{"formula": "AgAuHf", "case": "thin (110)-oriented layer, ~8 Å thick", "xc": "r2SCAN meta-GGA", "work function φ [eV]": 4.4}
{"formula": "LaAlO3", "sg": "C2/c", "case": "(001) surface, 11.3 Å film", "xc": "DFT (PBEsol)", "theoretical energy band gap [eV]": 3.4, "experimental value": "bulk LaAlO3 (R-3c): band gap = 5.6 eV (single crystal, optical measurement)"}
{"formula": "HfTi3Ga2", "sg": "Pmc21", "case": "neutral Ga vacancy (next to 1 Hf and 8 Ti), 24-atom cell, from the pure elements", "xc": "r²SCAN-L", "remark": "doubtful: it includes the strain energy of another functional's geometry", "energy of formation [eV]": 2.6}
{"formula": "BaCa3Ge2", "sg": "Pmc21", "case": "(110) surface, 8.6 Å film", "xc": "r2SCAN meta-GGA", "ionization potential [eV]": 2.4}
{"formula": "Ta3Al2C", "sg": "P4132", "xc": "MS-B86bl", "remark": "doubtful: it includes the strain energy of another functional's geometry", "heat of formation [eV atom⁻¹]": -0.5}
{"formula": "Pd3Te2", "sg": "R32, rhombohedral", "case": "(0001)-oriented surface, 10.6 Å thick layer", "xc": "r²SCAN+rVV10", "surface energy σ [J/m²]": 1.3}
{"formula": "HfPtCuIn", "sg": "F-43m", "xc": "DFT-LDA", "near-Fermi-level density of states (DOS, window half-width ≈ 0.4 eV) [states/eV per atom]": 0.365}
{"formula": "Al2Cu2InNi2", "sg": "Amm2, orthorhombic", "xc": "PET-OMat-S (machine-learned potential)", "bulk elastic modulus [GPa]": 129}
{"formula": "LaIrIn2", "sg": "Cmcm", "case": "(010) surface, 5.1 Å film", "xc": "r²SCAN+SOC", "near-Fermi-level density of states (DOS, window half-width ≈ 0.2 eV) [states/eV per atom]": 0.896}
{"formula": "MgYPt2", "sg": "P4/mmm", "xc": "PET-MAD-S 1.6 (machine-learned potential)", "remark": "doubtful: it relaxed to a cell whose proportions differ from the given one's by over 8%", "lowest q = 0 optical phonon frequency ν_opt (minus sign if imaginary) [1/cm]": 77.14}
{"formula": "LiAlSi2O6", "sg": "C222", "case": "neutral Al interstitial, 40-atom cell", "xc": "HSE06 hybrid DFT", "displacement d_max of the most displaced host atom [Å]": 1.715}
{"formula": "CuPd6Zn2", "sg": "Fmmm, orthorhombic", "case": "(1 0 0)-oriented surface, 6.0 Å thick layer", "xc": "HSE06 hybrid DFT", "remark": "doubtful: it includes the strain energy of another functional's geometry", "surface energy σ [J/m²]": 1.4}
{"formula": "Yb2Ni12P7", "sg": "P-6", "case": "As substituting for P (3-fold site), 1 in 14", "xc": "r2SCAN meta-GGA", "remark": "doubtful: the average over energy may be far from the value at the Fermi level itself, and can even change the other way", "near-Fermi-level density of states (DOS, window half-width ≈ 0.4 eV) [states/eV per atom]": 1.153}
{"formula": "Rb3S2Se2Ta", "sg": "Fmm2, orthorhombic", "xc": "r2SCAN meta-GGA", "heat of formation [eV atom⁻¹]": -1.4}
{"formula": "AlMn", "sg": "Pm-3m, cubic", "case": "Ta_Al, site fraction 1/16", "xc": "HSE06 hybrid DFT", "remark": "doubtful", "total spin moment per cell [μ_B]": 58.12}
{"formula": "AuNbZr2", "sg": "P4/mmm, tetragonal", "case": "(1 1 0)-oriented surface, 7.3 Å thick layer", "xc": "r²SCAN+SOC", "surface energy σ [J/m²]": 1.8}
{"formula": "AlGaTe3", "sg": "Cc, monoclinic", "xc": "HSE06 hybrid DFT", "a-axis length [Å]": 7.293, "length of lattice vector b [Å]": 12.83, "c [Å]": 7.250, "density [g/cc]": 4.947, "average nearest-neighbor distance [Å]": 2.600, "lattice angle β of the conventional cell [degrees]": 108.4}
{"formula": "Ca3Ga3Ge2Pd", "sg": "P-62m, hexagonal", "case": "(10-10)-oriented surface, 6.0 Å thick layer", "xc": "MS-PBEl", "remark": "doubtful: it includes the strain energy of another functional's geometry", "surface energy σ [J/m²]": 1.0}
{"formula": "As2CoLaRh", "sg": "P4/nmm, tetragonal", "xc": "HISS", "near-Fermi-level density of states (DOS, window half-width ≈ 0.4 eV) [states/eV per atom]": 0.265}
{"formula": "O4TiV", "sg": "P21/m, monoclinic", "case": "(0 1 0)-oriented surface, 11.0 Å thick layer", "xc": "HSE06 hybrid DFT", "ionization potential [eV]": 6.4}
{"formula": "CoRu7", "sg": "P-6m2, hexagonal", "xc": "DFT (PBEsol)", "cell volume per atom [Å³/atom]": 13}
{"formula": "In2AlNAs2", "sg": "I-4m2", "case": "(100) surface, 5.9 Å film", "xc": "DFT-LDA", "remark": "doubtful: it includes the strain energy of another functional's geometry", "surface energy σ [J/m²]": 0.9}
{"formula": "As2CaO8Sn", "sg": "C2/m, monoclinic", "case": "neutral V_Ca, supercell of 48 atoms", "xc": "HISS", "remark": "doubtful", "theoretical max. energy gap near E_F [eV]": 3.173}
{"formula": "Na2SnI2Cl2", "sg": "Cmmm", "xc": "HSE06 hybrid DFT", "heat of formation [eV atom⁻¹]": -1.3}
{"formula": "Nb2Ru5Ti3", "sg": "P-1, triclinic", "case": "Zr_Nb, site fraction 1/6", "xc": "vdW-DF3-opt2", "remark": "doubtful: it includes the strain energy of another functional's geometry", "energy of substitution [eV]": -0.7}
{"formula": "Ag2CuSbSe4", "sg": "I-42m, tetragonal", "case": "(1 0 0)-oriented surface, 5.7 Å thick layer", "xc": "MACE-MPA-0 (machine-learned potential)", "surface energy σ [J/m²]": 0.4}
{"formula": "Cl7Ga2IY2", "sg": "P1, triclinic", "xc": "HSE06 hybrid DFT", "theoretical energy band gap [eV]": 3.3}
{"formula": "Cd3O7Zn4", "sg": "Cm, monoclinic", "case": "Mn_Zn (site 3 of 4), site fraction 1/12", "xc": "r²SCANh", "total spin moment per cell [μ_B]": 5, "largest atomic spin magnetic moment [μ_B]": 4.236}
{"formula": "InS4Se4Ta4", "sg": "F-43m, cubic", "xc": "PET-MAD-S 1.6 (machine-learned potential)", "lowest q = 0 optical phonon frequency ν_opt (minus sign if imaginary) [1/cm]": 58.39}
{"formula": "HgS", "sg": "Pmmn, orthorhombic", "case": "(0 0 1)-oriented surface, 12.4 Å thick layer", "xc": "PET-OMat-S (machine-learned potential)", "remark": "doubtful: the cell's symmetry or starting geometry may have kept it from a lower structure", "surface energy σ [J/m²]": 0.3}
{"formula": "Ag4Sn", "sg": "I4/m, tetragonal", "xc": "SOGGA", "near-Fermi-level density of states (DOS, window half-width ≈ 0.4 eV) [states/eV per atom]": 0.275}
{"formula": "Rh8Ru", "case": "thin (100)-oriented layer, approx. thickness: 8 Å, orientation: {110} (parent cubic basis), substitution: Ni for outermost Rh", "xc": "HSE06 hybrid DFT", "net spin moment [μB/atom]": 0.7}